Simulation summary

Sc2Rb2P2S in I4/mmm by DFT (PBEsol) -> V/N 27.1 Å^3/atom
Zr2HfSiC4 in P3m1, at 10 gigapascals by DFT (PBEsol) -> V/N 13.7 Å^3/atom
In2Au3Pd2Ni2 in P1, P1 configuration by r2SCAN meta-GGA -> V/N 15.9 Å^3/atom
hcp Mg in P6_3/mmc, (0001) biaxial strain, ε = +2% by DFT (PBEsol) (remark: doubtful: the k-mesh, or the interpolation on it, may be too coarse) -> V/N 23.0 Å^3/atom; vs lab value: unstrained Mg (P63/mmc): volume = 23.79 Å³/atom (diffraction)